With hybrid DFT (HSE06), we obtain for Li2BeSiO4 (Pc) a computed least direct gap of 8.39 eV.
With DFT (r2SCAN), we obtain for Sr3Ga2O6 (P21) a density of 4.31 g/cm³, an energy above competing phases of 95 meV/atom and a cohesive energy of 5.10 eV/atom.
With the study of a molecule's splitting in DFT (r2SCAN, on a path from the gas that only a learned potential relaxed), we obtain for the (101) surface of tantalum silicide Ta2Si (I4/mcm) (remark: on (101)) a barrier to splitting gaseous H2 in r2SCAN of 0 eV.
Calculations on Bi2SnSe4 (R-3m) with vdW-DF3-opt2 yield a volume of 28.3 Å³/atom.
With DFT (r2SCAN), we obtain for the Lu-Mg-Ni compound Lu2MgNi9 (R3m) a net moment of 0.22 μB/atom.
Calculations on the Ba-Pd-Cd compound Ba3PdCd3 (C2/m) with DFT (r2SCAN) yield a bulk modulus of 26 GPa.
Calculations on YMn2O5 (Pbam) with hybrid DFT (HSE06) yield a computed band gap of 3.03 eV. When it is measured, the optical gap is 1.21 eV.
With DFT (r2SCAN), we obtain for In2GeS4 (C2/m) a volume of 22.4 Å³/atom.
With DFT (r2SCAN), we obtain for the strontium lutetium oxide Sr3Lu4O9 (R3) an energy of formation of -3.47 eV/atom.
With GW (G0W0@r2SCAN), we obtain for ThNF (R-3m) (start: r²SCAN) a computed band gap of 3.82 eV. When it is measured, the band gap is 3.0 eV (approximate experimental value).
Calculations on interstitial S (S_i) in ordered Mg0.2Hg0.4Cd0.4Te (I-4m2) with r2SCAN+rVV10 yield a binding energy of one added S atom of -0.54 eV, a volume that one added S atom takes up of 18.9 Å³ and a change of the cell's net moment with one S atom added of 0.00 μB.
Calculations on the lithium terbium oxide LiTbO2 (Pnma) with hybrid DFT (HSE06) yield a volume of 12.6 Å³/atom.